## hexagonal MoReS2Te2 (P-6m2, #187), at 1.5 GPa
rev-vdW-DF2 results
theoretical bandgap: 0.00 eV

## cubic MgZnAl4S8 (F-43m, #216), on the lattice of MgZnAl4Se8
HSE06@PBE results
theoretical minimum direct band gap: 2.937 eV

## NiFePBr, 2D sheet, +1.6% uniaxial strain in its plane, at right angles to a shortest lattice vector, other dimensions held
optB88-vdW results
electronic DOS in a window of about ±0.2 eV centered on the Fermi energy: 0.630 states/eV per atom

## nevskite (BiSe) (P-3m1), +1.5% biaxial strain in the (0001) plane, other dimensions held
DFT-LDA results
strain energy per atom: 4.553 meV atom⁻¹
mean biaxial stress (tension positive): 1.729 GPa

## monoclinic In2GeSiO7 (Cm, #8)
DFT (PBEsol) results
remark: without LO-TO splitting
highest Γ-point phonon frequency: 1055 cm-1

## orthorhombic Y3BiO4Se2 (Amm2, #38), -1% biaxial strain in the (010) plane
DFT (PBEsol) results
atomic volume: 17.1 Å³/atom

## monoclinic SnGeSi6 (Cm, #8), -0.8% biaxial strain in the (010) plane
DFT (PBE) results
theoretical bandgap: 0.30 eV

## rhombohedral KRbCu2O3 (R-3m, #166)
DFT (PBE) results
mass density: 2.796 g/cm3
average nearest-neighbor distance ⟨dNN⟩: 2.176 Å
unit-cell parameter a: 6.219 Å
c-axis lattice parameter: 15.94 Å
average Cu-site bond length (3 nearest neighbors): 1.826 Å

## monoclinic W2Re2Se7Te (Pm, #6), -1.5% uniaxial strain along [100]
PBE+D3(BJ) results
maximum first-shell bond length around selenium: 2.574 Å
mean lateral strain ε_lat: 0.374 %

## cubic SrSnO3 (Pm-3m)
rigid-ion Morse (force field) results
bulk modulus B: 155 GPa

## rock-salt SrTe (Fm-3m)
PBE+D3 results
theoretical minimum direct band gap: 2.389 eV
observed: smallest direct gap = 3.6 eV (optical spectroscopy)

## rhombohedral Y2AlGaO6 (R3, #146)
DFT-LDA results
theoretical bandgap: 3.45 eV

## layered lithium niobite, -1% biaxial strain in the (0001) plane
DFT (PBE) results
strain energy per atom: 3.473 meV atom⁻¹
mean biaxial stress (tension positive): -5.352 GPa

## orthorhombic SnGe3O8 (Cmmm, #65), -3% uniaxial strain along [001]
DFT (PBEsol) results
average electron effective mass: 0.19 mₑ

## MnP2GeS6, 2D sheet
DFT (PBEsol) results
E_vac − E_CBM: 4.60 eV

## rhombohedral TiTa6 (R-3, #148), +0.75% biaxial strain in the (0001) plane
EAM (force field) results
atomic volume: 18.1 Å³/atom

## CsRbGe2Cl6 (P4/mmm)
DFT (r2SCAN) results
remark: doubtful: it includes the strain energy of another functional's geometry
E_f: -1.48 eV atom⁻¹

## rhombohedral Sn2Si3C4Ge (R3m, #160)
MACE-MPA-0 (machine-learned potential) results
lowest zone-center optical phonon frequency (negative if imaginary): 58.66 cm-1

## orthorhombic CoAuSn8 (C222, #21), -3% uniaxial strain along [100]
DFT (PBE) results
electronic DOS in a window of about ±0.2 eV centered on the Fermi energy: 0.455 states/eV per atom
strain energy per atom: 6.250 meV atom⁻¹
axial stress under uniaxial loading (tensile positive): -2.620 GPa

## orthorhombic Cu5NiSn2 (Pmm2, #25)
DFT (r2SCAN) results
unit-cell parameter a: 4.294 Å
unit cell dimension b: 5.338 Å
c-axis lattice parameter: 4.800 Å
mass density: 9.265 g/cm3
average nearest-neighbor distance ⟨dNN⟩: 2.600 Å
shortest Cu–neighbor distance in the first coordination shell: 2.562 Å

## TaSSe, 2D sheet, +4% biaxial strain in its plane
SevenNet-0 (machine-learned potential) results
strain energy per atom: 32.75 meV atom⁻¹
avg. in-plane σ2D (tension > 0): 3.825 N/m

## monoclinic NaFeSn2O6 (C2/c, #15), spins ferromagnetic
hybrid DFT (HSE06) results
largest atomic spin magnetic moment: 4.219 μB

## aluminum nitride, 2D sheet
DFT-LDA results
E_vac − E_CBM: 2.60 eV

## orthorhombic WMoO4 (Cmmm, #65), +1.5% uniaxial strain along [010]
DFT (PBE) results
atomic volume: 11.3 Å³/atom